DFT results

Formula, Symmetry, Case, Method, Result, observed
SrMgOS, "R3m, rhombohedral", at p = 16 GPa, DFT-PBE, lattice constant a 3.499 Å; lattice constant c 17.33 Å; density 4.337 g/cm³; mean distance to the nearest neighbour 2.377 Å; shortest distance from Sr to its first shell of neighbours 2.433 Å; longest distance from Sr to its first shell of neighbours 2.433 Å, -
LaCo2GeSi, "I4mm, tetragonal", -2.25% equibiaxial strain in (110), DFT-PBE, lattice constant a 4.014 Å; lattice constant c 10.11 Å; density 7.297 g/cm³; mean distance to the nearest neighbour 2.454 Å; shortest distance from Ge to its first shell of neighbours 2.359 Å; longest distance from Ge to its first shell of neighbours 2.359 Å, -
NiSi3P4, "I-42m, tetragonal", at p = 2 GPa, DFT-PBE, lattice constant a 5.174 Å; lattice constant c 10.37 Å; density 3.192 g/cm³; mean distance to the nearest neighbour 2.200 Å; shortest distance from Ni to its first shell of neighbours 2.156 Å; longest distance from Ni to its first shell of neighbours 2.156 Å, "NiSi3P4 (I-42m) at ambient pressure: a = 5.16, c = 10.35 Å (diffraction)"
Mn-Pt-Zn compound Mn7Pt15Zn6, "P-3m1, trigonal", -, DFT-PBE, lattice constant a 5.531 Å; lattice constant c 15.80 Å, -
tin monoxide, "Pmn21, orthorhombic", at p = 2 GPa, rVV10, lattice constant a 3.389 Å; lattice constant b 5.754 Å; lattice constant c 3.723 Å; density 6.163 g/cm³; mean distance to the nearest neighbour 2.167 Å; shortest distance from Sn to its first shell of neighbours 2.167 Å, SnO (P4/nmm) at ambient pressure: density 6.45 g/cm³ (given as specific gravity)
K-Y-Ag compound KYAg8, "C2/m, monoclinic", -, DFT-PBE, lattice constant a 13.72 Å; lattice constant b 4.525 Å; lattice constant c 7.672 Å; density 7.229 g/cm³; mean distance to the nearest neighbour 2.886 Å; β of the conventional cell 107.2 °, -
scandium titanium carbide ScTi3C4, "Cmmm, orthorhombic", +3% equibiaxial strain in (010), DFT-PBEsol, lattice constant a 6.372 Å; lattice constant b 8.619 Å; lattice constant c 3.176 Å; density 4.505 g/cm³; mean distance to the nearest neighbour 2.144 Å; shortest distance from Sc to its first shell of neighbours 2.202 Å, -
Mn-Co-Ni compound MnCoNi2, "Pmm2, orthorhombic", -3% equibiaxial strain in (001), DFT-PBEsol, lattice constant a 3.374 Å; lattice constant b 3.391 Å; lattice constant c 10.76 Å; density 9.360 g/cm³; mean distance to the nearest neighbour 2.392 Å; shortest distance from Ni to its first shell of neighbours 2.392 Å, -
Zn2SnGeO6, "R3, rhombohedral", -, DFT-PBE, lattice constant a 5.215 Å; lattice constant c 13.76 Å; density 6.427 g/cm³; mean distance to the nearest neighbour 1.965 Å; shortest distance from O to its first shell of neighbours 1.914 Å; longest distance from O to its first shell of neighbours 2.324 Å, -
Cu-In compound CuIn4, "I4/mmm, tetragonal", -, DFT-PBE, lattice constant a 3.304 Å; lattice constant c 21.63 Å; density 7.357 g/cm³; mean distance to the nearest neighbour 3.047 Å; shortest distance from In to its first shell of neighbours 2.876 Å; longest distance from In to its first shell of neighbours 3.425 Å, -
Hg6S2Se3Te, "P3m1, trigonal", -, DFT-r2SCAN, lattice constant a 4.355 Å; lattice constant c 21.42 Å; density 7.705 g/cm³; mean distance to the nearest neighbour 2.637 Å; shortest distance from Te to its first shell of neighbours 2.784 Å; longest distance from Te to its first shell of neighbours 2.840 Å, -
Mg2SSe, P3m1, -, DFT-PBEsol, lattice constant a 4.119 Å; lattice constant c 6.606 Å; density 2.731 g/cm³; mean distance to the nearest neighbour 2.478 Å; shortest distance from S to its first shell of neighbours 2.448 Å; longest distance from S to its first shell of neighbours 2.477 Å, -
NbSiC2, "P63mc, hexagonal", -, DFT-PBE, lattice constant a 3.209 Å; lattice constant c 11.13 Å; density 4.850 g/cm³; mean distance to the nearest neighbour 1.969 Å, -
indium gallium selenide In3GaSe4, "Pm, monoclinic", -, r2SCAN+D3(BJ), lattice constant a 6.856 Å; lattice constant b 3.951 Å; lattice constant c 8.635 Å; density 5.376 g/cm³; mean distance to the nearest neighbour 2.570 Å; β of the conventional cell 105.4 °, -
SnGeSeTe, "Pm, monoclinic", at p = 0.5 GPa, rev-vdW-DF2, lattice constant a 4.557 Å; lattice constant b 4.159 Å; lattice constant c 11.55 Å; density 6.039 g/cm³; mean distance to the nearest neighbour 2.730 Å; shortest distance from Ge to its first shell of neighbours 2.542 Å, -
MnFe4Pt2Ni3, Pm, +1% uniaxial strain along [010], DFT-PBE, lattice constant a 6.347 Å; lattice constant b 2.693 Å; lattice constant c 7.679 Å; density 11.04 g/cm³; mean distance to the nearest neighbour 2.525 Å; shortest distance from Ni to its first shell of neighbours 2.520 Å, -
cubic perovskite lead metastannate, -, at p = 8 GPa, DFT-PBEsol, lattice constant a 4.008 Å; density 9.646 g/cm³; mean distance to the nearest neighbour 2.170 Å; shortest distance from Sn to its first shell of neighbours 2.004 Å; longest distance from Sn to its first shell of neighbours 2.004 Å; change in volume -4.275 %, PbSnO3 (phase not stated) at ambient pressure: density 8.1 g/cm³
SnGe2Si3N8, "Pm, monoclinic", -2.4% equibiaxial strain in (001), DFT-PBEsol, lattice constant a 7.665 Å; lattice constant b 2.971 Å; lattice constant c 8.052 Å; density 4.729 g/cm³; mean distance to the nearest neighbour 1.766 Å; shortest distance from N to its first shell of neighbours 1.699 Å, -
tetragonal Ruddlesden-Popper Sr3Hf2O7, -, -1.6% equibiaxial strain in (001), DFT-r2SCAN, lattice constant a 4.042 Å; lattice constant c 21.09 Å; density 7.053 g/cm³; mean distance to the nearest neighbour 2.174 Å; shortest distance from Hf to its first shell of neighbours 2.021 Å; longest distance from Hf to its first shell of neighbours 2.096 Å, -
Li4Co3OF8, "Cm, monoclinic", +1% equibiaxial strain in (100), DFT-r2SCAN, lattice constant a 9.535 Å; lattice constant b 2.848 Å; lattice constant c 11.40 Å; density 4.083 g/cm³; mean distance to the nearest neighbour 2.001 Å; shortest distance from F to its first shell of neighbours 1.939 Å, -
NbTaCSi, R3m, -, DFT-r2SCAN, lattice constant a 3.169 Å; lattice constant c 19.49 Å; density 9.226 g/cm³; mean distance to the nearest neighbour 2.319 Å; shortest distance from Nb to its first shell of neighbours 2.190 Å; longest distance from Nb to its first shell of neighbours 2.190 Å, -
SnSiO4, P-3m1, -, DFT (LDA), lattice constant a 5.517 Å; lattice constant c 9.824 Å; density 2.703 g/cm³; mean distance to the nearest neighbour 1.723 Å, -
titanium vanadium carbide TiVC2, "R-3m, rhombohedral", -, DFT-PBE, lattice constant a 3.001 Å; lattice constant c 14.73 Å; density 5.324 g/cm³; mean distance to the nearest neighbour 2.112 Å, -
YAlSe3, R32, -1% biaxial strain in the (0001) plane, DFT-PBEsol, lattice constant a 6.724 Å; lattice constant c 18.35 Å; density 4.893 g/cm³; mean distance to the nearest neighbour 2.616 Å; shortest distance from Al to its first shell of neighbours 2.575 Å; longest distance from Al to its first shell of neighbours 2.603 Å, -